Al2 Cu1 P1 S2 (I-4m2, No. 119)
functional: PBEsol
E_f: -0.74 eV atom⁻¹

Cd1 Se1 Sn4 Te4 (R3m, No. 160)
functional: HSE06
E_f: -0.32 eV atom⁻¹

Cu2 Ga3 Sr1 (P6/mmm, No. 191)
functional: PBEsol
E_f: -0.33 eV atom⁻¹

Sc2SnSb (R-3m)
functional: PBEsol
E_f: -0.73 eV atom⁻¹

Pb3 Se2 Sn1 Te2 (Fmm2, No. 42)
functional: r2SCAN
E_f: -0.50 eV atom⁻¹

ordered In0.2Al0.8Sb0.8P0.2 (Cm, No. 8)
functional: HSE06
E_f: -0.32 eV atom⁻¹

Ga1 Zr2 (P6_3/mmc, No. 194)
functional: PBEsol
E_f: -0.49 eV atom⁻¹
measured: Ga1 Zr2 (I4/mcm): formation enthalpy -160 kJ/mol (give or take 0.022, by direct synthesis calorimetry)

Ga2 La1 Mg1 (P4/mmm, No. 123)
functional: optB88-vdW
E_f: -0.41 eV atom⁻¹

ordered Rb0.5K0.5Sr0.75Ca0.25As (Fmm2, No. 42)
functional: optB88-vdW
E_f: -0.89 eV atom⁻¹

Pd1 Y1 (Cmcm, No. 63)
functional: SCAN+rVV10
E_f: -1.01 eV atom⁻¹
measured: Pd1 Y1 (phase not stated): formation enthalpy -190 kJ/mol (298 K, high temperature calorimetry)

LaScCN2O2 (P3m1)
functional: r2SCAN
E_f: -2.26 eV atom⁻¹

Al4 Sc3 Si4 Y1 (Cm, No. 8)
functional: SevenNet-0 (machine-learned potential)
E_f: -0.61 eV atom⁻¹

GdMnCo4 (F-43m)
functional: r2SCAN
remark: not the ground state
E_f: -0.07 eV atom⁻¹

Al1 P1 S2 Se2 (C2, No. 5)
functional: LDA
E_f: -0.52 eV atom⁻¹

Pb4SiGe3 (R3m)
functional: PBEsol
E_f: 0.33 eV atom⁻¹

Rh5 Sn3 (Cmmm, No. 65)
functional: PBEsol
E_f: -0.42 eV atom⁻¹

Hg2CuSbS4 (I-42m)
functional: PET-OMAD-S (machine-learned potential)
E_f: -0.15 eV atom⁻¹

ZrRuNiAl (F-43m)
functional: LDA
E_f: -0.61 eV atom⁻¹

Ag2 Ca1 Cu2 (I4/mmm, No. 139)
functional: MS2
remark: doubtful: it includes the strain energy of another functional's geometry
E_f: -0.01 eV atom⁻¹

Ag1 Si1 Sr1 (I-4m2, No. 119)
functional: PBEsol
E_f: -0.35 eV atom⁻¹

MoNi (Pmma)
functional: revTPSS
remark: doubtful: it includes the strain energy of another functional's geometry
E_f: -0.02 eV atom⁻¹

chalcopyrite AgGaSe2 (I-42d)
functional: r²SCAN+D3(BJ)
E_f: -0.52 eV atom⁻¹
measured: formation enthalpy -239.4 kJ/mol, or -0.6203 eV/atom (298 K, EMF)

LiGeP (R3m)
functional: PBEsol
E_f: -0.17 eV atom⁻¹

Ba3 Nb2 O9 Sr1 (P-3m1, No. 164)
functional: SevenNet-0 (machine-learned potential)
E_f: -2.88 eV atom⁻¹

Ca1 F6 W1 (Fm-3m, No. 225)
functional: r2SCAN
E_f: -3.07 eV atom⁻¹

Pt1 Ta1 (P4/mmm, No. 123)
functional: RPA@r²SCAN
E_f: -0.68 eV atom⁻¹

F6 Mg1 Pb1 (Fm-3m, No. 225)
functional: r2SCAN
E_f: -2.75 eV atom⁻¹

Li2HgBr2I2 (P1)
functional: WC
remark: doubtful: it includes the strain energy of another functional's geometry
E_f: -1.09 eV atom⁻¹

Sc2Te (P63/mmc)
functional: PET-MAD-S 1.6 (machine-learned potential)
E_f: -0.75 eV atom⁻¹

KCd2GaSe4 (I-4)
functional: r2SCAN
E_f: -0.80 eV atom⁻¹

ordered La3Zn2Al0.5Ga0.5 (I4/mmm, No. 139)
functional: HSE06
E_f: -0.40 eV atom⁻¹

Nb3TiC2Ge2 (P3m1)
functional: PET-OMat-S (machine-learned potential)
E_f: -0.64 eV atom⁻¹